DFT results

When Gd3GaO (Pm-3m) (-3.6% uniaxial strain along [001], other dimensions held) is calculated with MACE-MPA-0 (machine-learned potential) (remark: not the ground state), the elastic strain energy is 15.37 meV atom⁻¹ and the σ (uniaxial, tension positive) is -6.536 GPa.
We ran HSE06 on K2PbF2Cl2 (I4/mmm) and found that its enthalpy of formation is -2.16 eV per atom.
When HgZnSSe (R3m) is calculated with Stillinger-Weber (force field), the elastic stiffness constant C44 is 25.63 GPa, the Poisson's ratio (Hill) is 0.323, the speed of sound (longitudinal, polycrystalline) is 4.076 km/s, the isotropic aggregate V_S is 2.082 km/s and the θ_D^el is 240.8 K.
We ran LDA on In3AlS6 (Cm) and found that its direction-averaged hole mass m_h (harmonic mean) is 1.173 mₑ.
When LiLaOS (P4/nmm) is calculated with PBEsol (remark: doubtful: two programs disagree under PBEsol), the c-axis component of the lattice thermal conductivity tensor at 300 K is 3.357 W/mK.
We ran HSE12 on ZrRhPdAg (Pmmm) and found that its N(E) within ~0.2 eV of E_F is 0.135 states/eV per atom.
We ran r2SCAN+D3(BJ)-ATM on α-Bi2SeO5 (Aem2) and found that its calculated band gap is 3.40 eV.
We ran r²SCAN on InAl4N4Sb (R3m) (remark: without LO-TO splitting) and found that its maximum zone-center phonon frequency (no LO-TO splitting) is 864 cm^-1.
We ran PBEsol on SrHg3F8 (Pm-3m) (remark: doubtful) and found that its direction-averaged hole mass m_h (harmonic mean) is 2.451 mₑ.
When diamond (C) (-2.4% uniaxial strain along [111]) is calculated with r²SCAN, the average volume per atom is 5.5 A^3/atom. As measured, unstrained C (Fd-3m) has a volume of 5.67 Å³/atom (323 K, diffraction).
We ran PBEsol on In4PAs2Sb (P-42m) and found that its Hill shear modulus is 24.82 GPa, its Hill Young's modulus E_H is 64.54 GPa, its elastic stiffness constant C11 is 76.10 GPa, its elastic stiffness constant C12 is 42.61 GPa, its elastic stiffness constant C13 is 42.80 GPa and its elastic stiffness constant C33 is 75.51 GPa.
We ran r²SCAN on CsLiPdH2 (I4mm) and found that its conduction-band effective mass is 0.36 mₑ.
We ran PBEsol on quaternary Heusler CrFeCoGa (F-43m) (remark: doubtful) and found that its enthalpy of formation is -0.07 eV per atom.
When Sn2SSe3 (P-3m1) is calculated with rVV10, the lowest q = 0 optical phonon frequency ν_opt (minus sign if imaginary) is 52.36 cm^-1.
When LuScSe2 (P4/mmm) is calculated with HSE06 (remark: without LO-TO splitting), the maximum zone-center phonon frequency (no LO-TO splitting) is 219 cm^-1.
When Ni2Al3 (I4/mmm) is calculated with rev-vdW-DF2, the average volume per atom is 12.7 A^3/atom.
When Mg2Hg3Se3Te2 (R3m) (+3% biaxial strain in the (0001) plane, other dimensions held) is calculated with r²SCAN, the elastic strain energy is 16.62 meV atom⁻¹ and the mean biaxial stress (tension positive) is 2.696 GPa.
We ran PET-MAD-S 1.6 (machine-learned potential) on SnF3 (Fm-3m) and found that its average volume per atom is 20.9 A^3/atom.
We ran PBEsol on RuCoNi2Si8 (P4/mmm) and found that its elastic stiffness constant C33 is 218.8 GPa, its elastic stiffness constant C44 is 84.88 GPa, its Poisson's ratio (Hill) is 0.355, its speed of sound (longitudinal, polycrystalline) is 6.823 km/s, its isotropic aggregate V_S is 3.235 km/s and its θ_D^el is 457.5 K.
When AlGaTe5 (I-4) is calculated with PBEsol+D3(BJ)-ATM, the speed of sound (longitudinal, polycrystalline) is 3.274 km/s, the isotropic aggregate V_S is 2.026 km/s and the θ_D^el is 218.5 K.
When TaNiGa (F-43m) (+2% biaxial strain in the (001) plane) is calculated with optB88-vdW (remark: without LO-TO splitting), the maximum zone-center phonon frequency (no LO-TO splitting) is 254 cm^-1.
We ran HSE06 on K2SeI4 (I4/mmm) (+1.12% shear strain between [001] and [110]) and found that its calculated lowest direct bandgap is 2.295 eV.
We ran r²SCAN on TiNbWAl (P4mm) (at 5 GPa) and found that its relative volume change is -2.787 %.
When KInH2 (Cmcm) is calculated with SG4, the conduction-band effective mass is 0.13 mₑ.